Crystal & Space group & Method & Rigidity modulus μ of the isotropic aggregate [GPa] & Young's modulus (isotropic average) [GPa] & Poisson coefficient ν in the isotropic approximation & Elastic stiffness coefficient c11 [GPa] & Elastic stiffness coefficient c12 [GPa] & Elastic stiffness coefficient c13 [GPa] & lab value \\
\hline
Y3Fe5O12 & Ia-3d & r²SCAN+U & 76.5 & 199 & 0.299 & 269 & 113 & 113 & shear modulus 78.1 GPa (garnet, 296 K, Hill average of single-crystal stiffnesses), Young's modulus 206 GPa, Poisson's ratio 0.29, C11 269 GPa (garnet, single crystal, 298 K), C12 110.6 GPa (298 K, ultrasonic velocities) \\